Simulation summary

[LDA] Ga3 La2 Zn5 [No. 115]: cell volume per atom = 18.5 Å3/atom
[SevenNet-0 (machine-learned potential)] In1 Se6 Tl1 Zn3 [No. 146]: cell volume per atom = 27.0 Å3/atom
[r2SCAN+rVV10] Ge2 Sb1 Sc1 Te5 [No. 156], at 3 GPa: cell volume per atom = 27.4 Å3/atom
[r2SCAN+D3(BJ)] Ga2 In1 Se2 Te1 [No. 156], -2% isotropic strain within the (0001) plane: cell volume per atom = 27.3 Å3/atom
[GGA-PBEsol] Cr1 Ir3 [No. 63]: cell volume per atom = 13.3 Å3/atom
[WC] N2 Ti1 V1 [No. 12]: cell volume per atom = 9.0 Å3/atom
[r²SCAN] NaCl-type HgTe, at 4 GPa: cell volume per atom = 26.6 Å3/atom [measured: HgTe (F-43m) at ambient pressure: volume = 33.50 Å³/atom (diffraction)]
[r²SCAN] Cu3 Ni1 Ru5 [No. 44], -0.5% isotropic strain within the (001) plane: cell volume per atom = 12.6 Å3/atom